When orthorhombic Al4NiTi (space group Amm2) (under +4.5% shear between [100] and [001]) is calculated with DFT (PBE), the density of states within about 0.2 eV of the Fermi level is 0.532 states/eV per atom, the energy relative to the unstrained cell is 7.998 meV/atom and the shear stress is 3.866 GPa. We ran rSCAN on monoclinic WSb2 (space group C2/m) and found that its density of states within about 0.4 eV of the Fermi level is 0.415 states/eV per atom. When trigonal Sc3Ga5BAl3N12 (space group P31m) ((10-10)-plane biaxial strain: -3%, cell clamped out of plane) is calculated with PBE0, the computed smallest direct gap is 4.373 eV. We ran SevenNet-0+D3(BJ) (machine-learned potential) on monoclinic AlInCu2O4 (space group P2/m) and found that its bulk modulus is 148 GPa. We ran vdW-DF-cx on monoclinic Na2H3CO4F (space group P21/m) ((010) in-plane biaxial strain of +2%) and found that its computed band gap is 5.34 eV. We ran DFT (r2SCAN) on rhombohedral ordered AlP0.75As0.25 (space group R3m) (under +1.5% shear between [0001] and [11-20]) and found that its computed smallest direct gap is 2.566 eV. When monoclinic Cu2AgCo (space group C2/m) ((001) in-plane biaxial strain of +1%) is calculated with DFT (LDA), the magnetic moment is 0.38 μB/atom. We ran SevenNet-0 (machine-learned potential) on La2FeAlO6 (space group R-3) (remark: without LO-TO splitting) and found that its highest zone-center phonon is 678 cm-1. We ran PBE+U on rhombohedral CoAg3F6 (space group R-3) and found that its largest spin moment on one atom is 3.200 μB. We ran hybrid DFT (HSE06) on Sn4Ge4Te9S3 (space group P1) and found that its computed smallest direct gap is 0.976 eV. We ran PBE+D3(BJ)+U on a nanosheet of Sn5MgO6 (remark: doubtful) and found that its ionization potential is 5.00 eV. When Nb2N (P-31m) is measured, a = 5.267, c = 4.988 Å (β). When Nb2N (hexagonal close-packed, P63/mmc) is measured, the density is 8.31 g/cm³. When β-Nb2N (space group P-31m) is calculated with DFT (PBEsol), the lattice constant a is 5.261 Å, the lattice constant c is 4.944 Å, the density is 8.398 g/cm³ and the mean distance to the nearest neighbour is 2.145 Å. We ran PBE+D3(BJ) on monoclinic ordered Ge1.5Si1.5N4 (space group Pm) ((001) in-plane biaxial strain of -1%) and found that its computed smallest direct gap is 3.093 eV. When tetragonal RuTa (Cmmm starting structure) is calculated with DFT (PBE), the density of states within about 0.2 eV of the Fermi level is 0.998 states/eV per atom and the mean Fermi velocity is 4.927 10⁵ m/s. When tetragonal AlScLa2O6 (space group P4/mbm) is calculated with DFT (PBEsol), the electron effective mass is 0.68 m_e. We ran PET-OMAD-S (machine-learned potential) on tetragonal ordered Sn0.25Ge0.75 (space group P-4m2) and found that its volume is 25.6 Å³/atom. When unstrained LaAlO3 (Pm-3m) is measured, the volume is 11.11 Å³/atom (diffraction). When cubic perovskite lanthanum aluminate (+1.5% uniaxial strain parallel to [111]) is calculated with DFT (PBEsol), the volume is 10.8 Å³/atom. We ran DFT (LDA) on CuAu-ordered In0.5Ga0.5Sb and found that its volume is 30.7 Å³/atom. We ran DFT (PBE) on a nanosheet of CdSe (cadmium selenide) and found that its mean distance to the nearest neighbour is 2.770 Å, its height between the outermost atoms is 3.262 Å, its lattice constant a is 3.937 Å and its mean distance from the Cd site to its 3 nearest neighbours is 2.808 Å. We ran DFT (PBE) on rhombohedral TaZrSi2 (space group R-3m) and found that its density of states within about 0.2 eV of the Fermi level is 0.583 states/eV per atom, its mean Fermi velocity is 4.270 10⁵ m/s, its shear modulus (Hill average) is 56.82 GPa, its Young's modulus (Hill average) is 149.5 GPa, its elastic constant C11 is 212.8 GPa and its elastic constant C12 is 76.53 GPa. When cubic TaGe (space group F-43m) is calculated with MACE-MPA-0 (machine-learned potential) (remark: without LO-TO splitting), the highest zone-center phonon is 185 cm-1. We ran DFT (r2SCAN) on rhombohedral ordered In0.5Al1.5O3 (space group R3) and found that its electron effective mass is 0.39 m_e. When tetragonal SnCdSSe (space group P4/mmm) is calculated with MACE-MPA-0 (machine-learned potential), the formation energy is -0.42 eV/atom. We ran DFT (LDA) on tetragonal Ba2FeTaO6 (barium iron tantalate) (space group P4/mmm) and found that its magnetic moment is 0.33 μB/atom. We ran DFT (r2SCAN) on cubic Zn2AgMg (space group Fm-3m) and found that its density of states within about 0.2 eV of the Fermi level is 0.222 states/eV per atom and its mean Fermi velocity is 13.37 10⁵ m/s. Experimentally, VO2 (P42/mnm) has a volume of 9.77 Å³/atom (diffraction). We ran DFT (PBEsol) on rutile vanadium dioxide and found that its volume is 9.6 Å³/atom. As measured, unstrained W2C (orthorhombic, Pbcn) has a band gap of 0 eV (metallic, no gap). When epsilon-Fe2N-type ditungsten carbide ((10-10) in-plane biaxial strain of +2.4%) is calculated with DFT (PBE), the computed band gap is 0.00 eV. When tetragonal Ni2PCl (space group P-4m2) ((001)-plane biaxial strain: +3%, cell clamped out of plane) is calculated with MACE-MPA-0 (machine-learned potential) (remark: without LO-TO splitting), the highest zone-center phonon is 359 cm-1. We ran DFT (PBE) on trigonal Ge2V3C3Sn2 (space group P3m1) (in the Ge2Si3C3Sn2 lattice) and found that its magnetic moment is 0.08 μB/atom. We ran SevenNet-l3i5 (machine-learned potential) on HfMoSi (space group Pnma) (+3% biaxial strain in the (001) plane) and found that its volume is 17.2 Å³/atom. We ran MACE-MPA-0 (machine-learned potential) on cubic Bi4Y2Mg3 (space group P-43m) and found that its volume is 37.8 Å³/atom. When FeAs (Pnma) is measured, the volume is 13.81 Å³/atom (diffraction). When hexagonal FeAs (iron arsenide) (space group P63/mmc) is calculated with DFT (PBEsol) (remark: not the ground state), the volume is 13.5 Å³/atom.